Simulation summary

ZrCa<sub>7</sub>N<sub>6</sub> (Ibam); DFT-HSE06; calculated smallest direct gap: 2.23 eV; calculated band gap including spin-orbit coupling: 2.07 eV
GaBiBa<sub>2</sub>O<sub>6</sub> (R-3m); DFT-HSE06; calculated smallest direct gap: 1.99 eV; calculated band gap including spin-orbit coupling: 2.02 eV; calculated spin-orbit-corrected direct band-gap energy: 2.02 eV
ZnBa<sub>3</sub>ON<sub>2</sub> (P4/mmm); DFT-HSE06; calculated smallest direct gap: 1.29 eV; calculated band gap including spin-orbit coupling: 1.21 eV
lithium tantalate (LiTaO<sub>3</sub>) (C2/m); DFT-HSE06; calculated smallest direct gap: 5.24 eV; calculated band gap including spin-orbit coupling: 5.16 eV; calculated spin-orbit-corrected direct band-gap energy: 5.22 eV [experiment: LiTaO3 (R3c): smallest direct gap = 4.9 eV (298 K), band gap = 4.64 eV (optical absorption edge)]
CrCoAgF<sub>6</sub> (P-31c); DFT-HSE06; calculated smallest direct gap: 4.80 eV
MgAgFrS<sub>2</sub> (Cmme); r2SCAN+rVV10; calculated smallest direct gap: 2.70 eV; calculated band gap including spin-orbit coupling: 2.69 eV; calculated spin-orbit-corrected direct band-gap energy: 2.69 eV
InSmBa<sub>2</sub>S<sub>5</sub> (Cmc2<sub>1</sub>); DFT-HSE06 (remark: 4f levels left out); calculated smallest direct gap: 2.62 eV
Cs2TlVSe4 (I-42m); r2SCAN+rVV10; calculated smallest direct gap: 1.89 eV; calculated band gap including spin-orbit coupling: 1.75 eV
TiAlCa<sub>2</sub>Si<sub>2</sub>O<sub>9</sub>F (P1); DFT-HSE06; calculated smallest direct gap: 5.28 eV; calculated band gap including spin-orbit coupling: 5.24 eV
Sr<sub>2</sub>TlNaCl<sub>6</sub> (R3); DFT-HSE06; calculated smallest direct gap: 5.31 eV; calculated band gap including spin-orbit coupling: 5.06 eV; calculated spin-orbit-corrected direct band-gap energy: 5.06 eV
W<sub>2</sub>CrNaO<sub>8</sub> (P2/c); DFT-HSE06; calculated smallest direct gap: 3.48 eV; calculated band gap including spin-orbit coupling: 3.45 eV
Sr<sub>5</sub>Si<sub>2</sub>N<sub>6</sub> (C2/c); DFT-HSE06; calculated smallest direct gap: 2.64 eV; calculated band gap including spin-orbit coupling: 2.49 eV
MgYCsI<sub>6</sub> (P312); DFT-HSE06; calculated smallest direct gap: 4.20 eV; calculated band gap including spin-orbit coupling: 3.83 eV; calculated spin-orbit-corrected direct band-gap energy: 3.83 eV
ZnGe<sub>2</sub>Br<sub>6</sub> (C2/c); DFT-HSE06; calculated smallest direct gap: 2.95 eV; calculated band gap including spin-orbit coupling: 2.92 eV
Tc<sub>2</sub>Ba<sub>4</sub>Na<sub>2</sub>O<sub>11</sub> (Amm2); DFT-HSE06; calculated smallest direct gap: 1.47 eV
CaFeVP<sub>4</sub>O<sub>14</sub> (P1); DFT-HSE06; calculated smallest direct gap: 2.80 eV